Calculated properties

* wurtzite AlN (10-10) surface [P63mc, no. 186], 8.1 Å thick film: DFT (LDA) surface energy 2.47 J/m^2
* TaVO4 (010) surface [Cmmm, no. 65], 6.7 Å thick film: DFT-PBE magnetization M 0.33 μ_B/atom
* CSi3 (100) surface [Fmm2, no. 42], 6.8 Å thick film: Tersoff (force field) surface energy 1.58 J/m^2
* CrO2, (001)-oriented film, ≈7 Å thick, O → Se substitution at the outermost O sites: DFT-PBE calculated bandgap energy 0.00 eV
* Sc2AlN3 (10-10) surface [P-3m1, no. 164], 13.4 Å thick film: DFT (LDA) (remark: doubtful: it includes the strain energy of another functional's geometry) surface energy 3.35 J/m^2
* HfSSe [P2/m]: PBE+D3(BJ) lattice parameter a 5.956 angstrom, lattice constant b 3.657 angstrom, lattice parameter c 6.320 angstrom, mass per unit volume 6.986 g/cm³, mean NN distance 2.580 angstrom, angle β between the conventional lattice vectors a and c 91.20 °
* AlBN2 (11-20) surface [R3m, no. 160], 14.2 Å thick film: DFT-PBEsol (remark: doubtful: the cells may differ in a second way, such as a distortion that only some of them made, so their differences needn't come from the stated change) surface energy 0.88 J/m^2
* SnGeSiN4, (100)-oriented film, thickness: approx. 14 Å, indexing: ordered cell, substitution: Pb for outermost Sn: DFT-PBEsol mean NN distance 1.816 angstrom, vertical distance between the top and bottom atoms 12.80 angstrom, shortest interatomic distance between a substituted site and the remainder of the film 2.128 angstrom
* NaCl-type BaSe: PBE+D4 calculated bandgap energy 2.03 eV [measured: band gap 3.6 eV]
* ordered In0.5Ga1.5O3 [R3, no. 146], neutral indium vacancy, cell size N_atoms = 40: B3LYP calculated widest DOS gap near the Fermi level EF 1.753 eV, calculated HOMO-LUMO energy gap ΔEHL 1.294 eV, net magnetic moment of the simulation cell (spin only) 3 Bohr magnetons, maximum spin magnetic moment on a single atom 0.607 Bohr magnetons [measured: In0.5Ga1.5O3 (alloy, monoclinic beta-Ga2O3 type (dominant), C2/m): band gap 4.55 eV (film)]
* In4GaAlAs5P [Cm, no. 8]: PET-OMAD-S (machine-learned potential) polycrystalline longitudinal elastic wave velocity vl 4.370 km s⁻¹, polycrystalline transverse sound velocity 2.372 km s⁻¹, Debye temperature from elastic constants 266.4 K
* ZnSiN2 [R3m, no. 160], carbon substitutional on nitrogen (next to 1 Si), substitution level 1/14: DFT-PBE (remark: doubtful: the moment doesn't fit the electron count, so bands are partly filled on this k-mesh) net magnetic moment of the simulation cell (spin only) 0.777 Bohr magnetons, maximum spin magnetic moment on a single atom 0.157 Bohr magnetons
* GeSb2Te4 [R3m, no. 160], freestanding sheet, 1-layer: hybrid DFT (HSE06) (remark: doubtful) electron affinity χ 4.10 eV
* ordered LiAl0.25Ga0.75C [P-43m, no. 215]: r2SCAN+D3(BJ) mh* (harmonic average over directions) 0.377 m0, mixing energy relative to LiGaC and LiAlC in the F-43m structure -0.630 meV/atom
* Mg2CdO3 [Immm], (010) surface, 6.7 Å film: revPBE ionization potential 4.74 eV
* AuAg (10-10) surface [R-3m, no. 166], 6.8 Å thick film: revPBE electron work function 4.67 eV